At the PBE0 level, BaCa2SeO6 [R-3] shows a computed band-gap energy of 5.39 eV.

According to HISS+SOC, InAl3P2SbAs [Amm2, No. 38] (at 6 GPa) has a computed Eg^dir of 0.828 eV.

At the DFT-r2SCAN level, ScInWO6 [P-31c, No. 163] shows an average volume per atom of 11.9 Å³/atom.

According to DFT-PBEsol, Ca2CuO3 [Immm] (-2% uniaxial strain along [100]) has an average volume per atom of 12.0 Å³/atom. In the lab, unstrained Ca2CuO3 (Immm) shows a volume of 12.56 Å³/atom (diffraction).

According to HSE12, Rb4Li2BiSb [Amm2] (+3% uniaxial strain along [001]) has an average volume per atom of 41.0 Å³/atom.

At the HSE06+D3(BJ) level, InAlTe3 [C2/m, No. 12] shows a heat of formation of -0.34 eV atom⁻¹.

According to DFT-HSE06, Mg2Zn2S3Te [Amm2, No. 38] (at 2 GPa) has a first-shell S bond distance (max.) of 2.490 Å and a volume change of -3.220 %.

At the optB86b-vdW level, Al2P [C2/m] shows an electronic density of states near the Fermi level (within about 0.4 eV) of 0.389 states/eV per atom.